Compound & Space group & System & Theory & Result & lab value \\
\hline
orthorhombic W$_{2}$TiMoSe$_{8}$ & Pmm2 & under 1.5 GPa pressure & rev-vdW-DF2 & average volume per atom 21 A^3/atom & - \\
MgZnO2 & P-3m1 & +2.4% uniaxial strain along [11-20] & optB86b-vdW+U & electron effective mass 0.33 m0 & - \\
orthorhombic CrMnSi$_{2}$ & Pmn2$_{1}$ & - & PET-OMat-S (machine-learned potential) & compression modulus 163 GPa & - \\
cubic KLaZr$_{2}$O$_{6}$ & Fm$\bar{3}$m & - & PBE & mass density 5.251 g cm⁻³; mean nearest-neighbour (NN) spacing 2.254 Å; lattice parameter along the a axis 8.327 Å; mean Zr-site bond distance (CN = 6) 2.082 Å & - \\
hexagonal ZrN & P6$_{3}$/mmc & - & PET-OMat-S (machine-learned potential) & average volume per atom 12 A^3/atom & ZrN (Fm-3m): volume = 11.99 Å³/atom (diffraction) \\
trigonal Ga$_{2}$Al$_{4}$N$_{3}$Sb$_{3}$ & P3m1 & - & r2SCAN+rVV10 & lattice parameter along the a axis 3.122 Å; unit-cell parameter c 24.91 Å; mass density 5.171 g cm⁻³; mean nearest-neighbour (NN) spacing 2.207 Å; shortest center-to-vertex distance in the N coordination polyhedron 1.872 Å; longest N bond length in the first coordination shell 2.082 Å & - \\
cinnabar-type CdTe & - & +1.5% (0001) biaxial strain & revPBE & calculated E$_{g}$ 0.0 eV & unstrained CdTe (cubic, F-43m): band gap = 1.45 eV \\
CdZnSe2 & I-42d & - & MACE-MPA-0 (machine-learned potential) & average volume per atom 27 A^3/atom & - \\